Computed values

1. Zr4CoNi in I422: r²SCAN magnetic moment per atom 0.00 μ_B/atom
2. Y₅Se₂ in C2/c, monoclinic: LDA magnetic moment per atom 0.00 μ_B/atom
3. TbAgTe₂ in P4̄2₁m, tetragonal: r²SCAN (remark: 4f moments left out) magnetic moment per atom 0.00 μ_B/atom
4. Ba₃Pt₄Bi₄ in Immm, orthorhombic: r²SCAN magnetic moment per atom 0.00 μ_B/atom
5. Ba15CaTi24O64 in Cm: r²SCAN magnetic moment per atom 0.00 μ_B/atom
6. HfCu₄Al₈ in I4/mmm, tetragonal: r²SCAN magnetic moment per atom 0.00 μ_B/atom
7. MgNi3 in Pm-3m: r2SCAN+rVV10 magnetic moment per atom 0.35 μ_B/atom
8. DyCu₇Al₅ in Imm2, orthorhombic: r²SCAN (remark: 4f moments left out) magnetic moment per atom 0.00 μ_B/atom
9. niobium monophosphide (NbP) in P6̄m2, hexagonal: r2SCAN+rVV10 magnetic moment per atom 0.00 μ_B/atom
10. Ba₅Co₅O₁₄ in C2, monoclinic: r2SCAN+U (remark: the magnetic order is undecided) magnetic moment per atom 0.38 μ_B/atom
11. α-elemental thallium: r2SCAN+rVV10 magnetic moment per atom 0.00 μ_B/atom
12. LaGeBi in Cmcm, orthorhombic: r²SCAN magnetic moment per atom 0.00 μ_B/atom
13. ScNiSi in Pnma, orthorhombic: r²SCAN magnetic moment per atom 0.00 μ_B/atom
14. Zr₃₆CrGe₁₇N₁₈ in P6̄m2, hexagonal: r²SCAN (remark: the magnetic order is undecided) magnetic moment per atom 0.06 μ_B/atom
15. LaNiSb₂ in P4/nmm, tetragonal: r²SCAN magnetic moment per atom 0.00 μ_B/atom
16. KSmO₂ in R3̄m, rhombohedral: r²SCAN (remark: 4f moments left out) magnetic moment per atom 0.00 μ_B/atom
17. Pt4SeS3 in P-4m2: HSE magnetic moment per atom 0.00 μ_B/atom
18. weberite-type Na₂MgCrF₇: r2SCAN+U (remark: the magnetic order is undecided) magnetic moment per atom 0.27 μ_B/atom
19. LaNb2O6 in P-1: r²SCAN magnetic moment per atom 0.00 μ_B/atom
20. Ba₂₄Sr₁₁ZrO₃₆ in Pmmm, orthorhombic: r²SCAN magnetic moment per atom 0.00 μ_B/atom
21. VIr₃ in Pm3̄m, cubic: r²SCAN magnetic moment per atom 0.00 μ_B/atom
22. TlPd₃O₄ in Fm3̄m, cubic: r²SCAN magnetic moment per atom 0.00 μ_B/atom
23. ZnBe₂Te₃ in Imm2, orthorhombic: HSE magnetic moment per atom 0.00 μ_B/atom
24. Ti3Tc2Ga in P4/mmm: r²SCAN magnetic moment per atom 0.00 μ_B/atom
25. La₈Ir₂₄Al₁₅Ge in Cmm2, orthorhombic: r²SCAN magnetic moment per atom 0.00 μ_B/atom
26. Ti₃Nb₃Sn₂ in R32, rhombohedral: r²SCAN (remark: the magnetic order is undecided) magnetic moment per atom 0.22 μ_B/atom
27. Sr2CeIrO6 in P21/c: r²SCAN (remark: the magnetic order is undecided) magnetic moment per atom 0.10 μ_B/atom
28. gamma-sodium ferrite: r2SCAN+U magnetic moment per atom 0.00 μ_B/atom; vs experiment: NaFeO2 (R-3m): saturation moment per atom = 1.25 μB (in a saturating field, pulsed-field magnetization to 25 T)
29. ScSb₂ in I4/mcm, tetragonal: r²SCAN magnetic moment per atom 0.00 μ_B/atom
30. Th₃OsTe₂ in C2/m, monoclinic: r2SCAN+rVV10 magnetic moment per atom 0.00 μ_B/atom
31. Na2Ga2S3 in C2/m: r2SCAN+rVV10 magnetic moment per atom 0.00 μ_B/atom
32. ordered Ta₁.₇₅Nb₀.₂₅W in Immm, orthorhombic: r2SCAN+rVV10 magnetic moment per atom 0.00 μ_B/atom